Calculated properties

According to DFT (PBEsol), VWGe$_4$ (No. 26) has a density of states within about 0.4 eV of the Fermi level of 0.406 states/eV per atom.
At the PBE+D3(BJ) level, Bi$_7$AsTe$_4$ (No. 156) (lattice parameters set to Bi$_7$AsSe$_4$ values) shows a density of states within about 0.4 eV of the Fermi level of 0.407 states/eV per atom.
According to r2SCAN meta-GGA, WMo$_3$N$_4$ (No. 156) (P3m1 atomic arrangement with 12% mixed pairs) has a density of states within about 0.4 eV of the Fermi level of 0.371 states/eV per atom and an energy relative to the P-6m2 order of -25.21 meV/atom.
At the DFT (PBE) level, Pt$_8$GeSi$_7$ (No. 6) (-2.4% (001) biaxial strain) shows a density of states within about 0.4 eV of the Fermi level of 0.264 states/eV per atom, an energy relative to the unstrained cell of 15.43 meV/atom and a mean in-plane stress, positive in tension of -6.313 GPa.
According to DFT (PBE), Hf$_3$TaNb$_2$C$_6$ (No. 164) (-1.2% (11$\bar{2}$0) biaxial strain) has a density of states within about 0.4 eV of the Fermi level of 0.288 states/eV per atom, an energy relative to the unstrained cell of 7.396 meV/atom and a mean in-plane stress, positive in tension of -7.766 GPa.
According to DFT (PBE), Ti$_3$NbO$_8$ (No. 71) (remark: doubtful) has a density of states within about 0.4 eV of the Fermi level of 0.360 states/eV per atom.
At the PW91 level, Fe$_2$PtPd (No. 123) (alternating spin-up and spin-down (001) planes) shows a density of states within about 0.4 eV of the Fermi level of 0.941 states/eV per atom and a largest spin moment on one atom of 2.903 μB.
According to DFT (PBE), Mo$_3$Ru$_3$Al$_5$ (No. 8) (-1.2% (001) biaxial strain) has a density of states within about 0.4 eV of the Fermi level of 0.718 states/eV per atom.
At the AM05 level, Hf$_6$C$_5$ (No. 12) (+2.4% (001) biaxial strain) shows a density of states within about 0.4 eV of the Fermi level of 0.242 states/eV per atom.
At the DFT (PBEsol) level, TiV$_3$O$_8$ (No. 10) (+1% (001) biaxial strain, out-of-plane dimension fixed) shows a density of states within about 0.4 eV of the Fermi level of 0.488 states/eV per atom, a spin polarisation near the Fermi level of 81.35 %, a largest spin moment on one atom of 1.149 μB, an energy relative to the unstrained cell of 2.984 meV/atom and a mean in-plane stress, positive in tension of 5.289 GPa.
According to DFT (PBE), Pt$_6$CoNiSi$_8$ (No. 8) (+1% (001) biaxial strain) has a density of states within about 0.4 eV of the Fermi level of 0.281 states/eV per atom, an energy relative to the unstrained cell of 2.646 meV/atom and a mean in-plane stress, positive in tension of 2.795 GPa.
According to rVV10, Zr2SnMoS8 (P2/m) has a density of states within about 0.4 eV of the Fermi level of 0.287 states/eV per atom.
According to optB88-vdW, HfZr$_5$N$_6$ (No. 187) has a density of states within about 0.4 eV of the Fermi level of 0.276 states/eV per atom.
According to DFT (PBE), Cu5NiO8 (R-3m) (remark: doubtful) has a density of states within about 0.4 eV of the Fermi level of 0.746 states/eV per atom.
According to PBE+D3, Ge$_8$Si$_7$C (No. 8) (-1.6% strain applied along the [001] axis) has a density of states within about 0.4 eV of the Fermi level of 0.081 states/eV per atom.
At the GFN1-xTB (tight binding) level, Nb$_2$W$_2$SSe$_7$ (No. 156) (external pressure of 4 GPa) shows a density of states within about 0.4 eV of the Fermi level of 0.568 states/eV per atom.
At the DFT (PBEsol) level, monoclinic Nb$_6$C$_5$ (+3% (010) biaxial strain) shows a density of states within about 0.4 eV of the Fermi level of 0.349 states/eV per atom, an energy relative to the unstrained cell of 32.85 meV/atom and a mean in-plane stress, positive in tension of 14.16 GPa.
At the r2SCAN meta-GGA level, HfTi$_7$N$_8$ (No. 10) (-1.5% (100) biaxial strain, out-of-plane dimension fixed) shows a density of states within about 0.4 eV of the Fermi level of 0.384 states/eV per atom, an energy relative to the unstrained cell of 10.55 meV/atom and a mean in-plane stress, positive in tension of -11.71 GPa.
At the DFT (PBEsol) level, Sr3Ru2SnO9 (Cmmm) (-1.5% biaxial strain in the (001) plane) shows a density of states within about 0.4 eV of the Fermi level of 0.626 states/eV per atom and a largest spin moment on one atom of 0.002 μB.
At the AM05 level, CoNi$_3$V$_8$ (No. 221) shows a density of states within about 0.4 eV of the Fermi level of 1.732 states/eV per atom, a spin polarisation near the Fermi level of 0.31 % and a largest spin moment on one atom of 0.032 μB.
At the optB88-vdW level, HfSn$_3$S$_8$ (No. 65) (external pressure of 1.5 GPa) shows a density of states within about 0.4 eV of the Fermi level of 0.480 states/eV per atom.
At the DFT (PBE) level, Al4HfZrC5 (R3m) (-3% biaxial strain in the (11-20) plane) shows a density of states within about 0.4 eV of the Fermi level of 0.156 states/eV per atom, an energy relative to the unstrained cell of 28.49 meV/atom and a mean in-plane stress, positive in tension of -13.18 GPa.
At the PBE+D3 level, In$_5$GaSbBi$_5$ (No. 25) (remark: doubtful: the average over energy may be far from the value at the Fermi level itself, and can even change the other way) shows a density of states within about 0.4 eV of the Fermi level of 0.357 states/eV per atom.
At the DFT-LDA level, KCoF3 (P4/mmm) shows a density of states within about 0.4 eV of the Fermi level of 0.717 states/eV per atom and a largest spin moment on one atom of 2.572 μB. Measurements on it find an ordered moment of 3.33 μB (powder, for Co, neutron diffraction).